{"compound": "cadmium germanium nitride (CdGeN2)", "space_group": "#166", "method": "revTPSS", "calculated VBM–CBM gap [eV]": 0.00}
{"compound": "ordered GeS0.25Se0.75", "space_group": "#6", "method": "GW (G₀W₀@PBE)", "calculated VBM–CBM gap [eV]": 1.29, "observed": "GeS0.25Se0.75 (alloy, Pnma): band gap 1.27 eV (nanostructure, diffuse reflectance)"}
{"compound": "Ru2La2MgLiSi4", "space_group": "#21", "system": "(001) plane strained biaxially by +3%, remaining dimensions unchanged", "method": "DFT-HSE06", "calculated VBM–CBM gap [eV]": 0.00}
{"compound": "HfSnS4", "space_group": "C2/m", "system": "+3% biaxial strain in the (100) plane", "method": "rev-vdW-DF2", "calculated VBM–CBM gap [eV]": 0.00}